First-principles data

We ran HSE on a neutral rubidium vacancy defect (12-fold site) in Rb3CoH6 (space group Fm-3m) (supercell size: 40 atoms) (remark: doubtful) and found that its computed widest gap near the Fermi level is 2.043 eV.

We ran r²SCAN+rVV10 on a neutral chromium vacancy defect (site 2 of 2) in MoCrC2 (space group P-3m1) (supercell size: 32 atoms) and found that its density of states within about 0.4 eV of the Fermi level is 0.508 states/eV per atom.

We ran rev-vdW-DF2 on a tin dopant on a bismuth site in Hf6VBi2 (space group P31m) (site fraction 1/6) (remark: doubtful: it includes the strain energy of another functional's geometry) and found that its substitution energy is -0.52 eV.

When Hf3Ta2NbC6 (space group P-1) is calculated with r²SCAN+SOC, the density of states within about 0.4 eV of the Fermi level is 0.263 states/eV per atom.

When Mg3Zn2In (space group P4/mmm) is calculated with HSE, the computed band gap is 0.00 eV.

We ran r²SCAN on the ScPt2Si(110) surface (space group Cmcm) (film thickness 3.4 Å) and found that its work function is 2.76 eV.

We ran HSE12 on MnFe4B2P (space group Fmmm) and found that its largest spin moment on one atom is 3.132 μB.

When VPt3 (space group P21/m) is calculated with MEAM (force field), the volume is 14.5 Å³ per atom. In the lab, VPt3 (Pm-3m) shows a volume of 14.59 Å³/atom (diffraction).

We ran r²SCAN on MgNi2Al (space group P4/mmm) and found that its lattice constant a is 2.873 Å, its lattice constant c is 6.169 Å, its density is 5.498 g/cm³, its mean distance to the nearest neighbour is 2.504 Å and its shortest distance between two atoms is 2.453 Å.

We ran GLLB-SC on ZrSe2I2 (space group P-1) and found that its mean electron effective mass is 1.78 electron masses.

We ran BLYP on the CsMoO3(001) surface (space group P21/m) (film thickness 14.2 Å) and found that its largest spin moment on one atom is 0.833 μB.

We ran r²SCAN on Te substituting for B in AlB2-type NbB2 (space group P6/mmm) (1 in 16) and found that its lattice constant a is 3.184 Å, its lattice constant c is 3.511 Å, its mean distance from the doped site to its 3 nearest neighbours is 2.180 Å and its change in volume per atom is 11.38 %.